Simulation summary

| Formula | Space group | Case | Method | Result | measured |
|---|---|---|---|---|---|
| H$_{2}$NNa | P4$_{2}$22 | - | r2SCAN | volume 12.4 Å3/atom | H2NNa (Fddd): volume 11.79 Å³/atom (diffraction) |
| MnRu4Si3 | Im-3m | - | PBE | total magnetic moment per atom 0.38 μB per atom | - |
| NaSbS2 | Pc | gap: HSE06, wavelength: 589, thickness: 500 | an independent-particle absorption spectrum (r²SCAN, shifted to HSE06's gap) | theoretical offset of the absorption edge above E$_{g}$ 0.18 eV; polarization anisotropy of the absorption onset 0.59 eV; optical absorption coefficient α at 589 nm 14.06 per μm; theoretical maximum solar cell efficiency for a film 500 nm thick 27.9 %; n(589 nm) 3.39; optical birefringence at 589 nm 0.854 | - |
| AgCaP | Pnma | gap: HSE06, wavelength: 589, thickness: 500 | an independent-particle absorption spectrum (r²SCAN, shifted to HSE06's gap) | theoretical offset of the absorption edge above E$_{g}$ 0.53 eV; polarization anisotropy of the absorption onset 0.78 eV; optical absorption coefficient α at 589 nm 10.12 per μm; theoretical maximum solar cell efficiency for a film 500 nm thick 21.7 % | - |
| BaMg$_{2}$O$_{3}$ | Immm | - | AFQMC on cohesion (against r²SCAN) | AFQMC correction to E$_{coh}$ -0.07 eV/atom | - |
| CsMnSb$_{2}$ | I4/mmm | - | PBE | total magnetic moment per atom 0.00 μB per atom | - |
| La$_{3}$N$_{5}$W | I4/mcm | - | HSE06 | theoretical minimum direct energy gap 1.64 eV | - |
| Mg$_{3}$Pd$_{2}$Y$_{12}$ | I4/mmm | - | r2SCAN | density 4.55 g/cc; cohesive energy E$_{c}$ 3.91 eV/atom; total DOS at the Fermi energy 0.91 per eV per atom | - |
| MnZnGe | P4/nmm | - | r2SCAN | density 6.86 g/cc; ΔE vs. competing phases 39 meV atom⁻¹; cohesive energy E$_{c}$ 2.93 eV/atom; total DOS at the Fermi energy 0.48 per eV per atom | - |
| Ca$_{2}$Ni | R$\bar{3}$m | - | PBE | ΔH$_{f}$ 0.02 eV/atom | - |
| Sb$_{3}$Y$_{5}$ | P6$_{3}$/mcm | - | PBE | theoretical VBM–CBM gap 0.00 eV | - |
| Rb2LiVO4 | Cmc21 | - | r2SCAN | volume 16.9 Å3/atom | volume 17.05 Å³/atom (diffraction) |
| GaK$_{2}$Te$_{4}$Y | P$\bar{1}$ | - | HSE06 | theoretical VBM–CBM gap 1.89 eV | - |
| ZrNiGe | Pnma | - | PBE | ΔH$_{f}$ -0.80 eV/atom | - |
| CoSn-type PbRh | - | - | derived from the RPA on formation and cohesion (on PBEsol's orbitals) | compound formation energy per lead atom in the random phase approximation -0.24 eV | - |
| ordered TiSe$_{0.5}$S$_{1.5}$ | P3m1 | - | r²SCAN+rVV10 | total magnetic moment per atom 0.00 μB per atom | - |